As measured, LiMgP (F-43m) has a = 6.01 Å (cubic MgAgAs type (C1b, half-Heusler), X-ray powder diffraction). We ran PBEsol on half-Heusler LiMgP in F-43m and found that its density is 1.944 g/cm³, its mean distance to the nearest neighbour is 2.584 Å, its lattice constant a is 5.968 Å and its mean distance from the P site to its 8 nearest neighbours is 2.584 Å.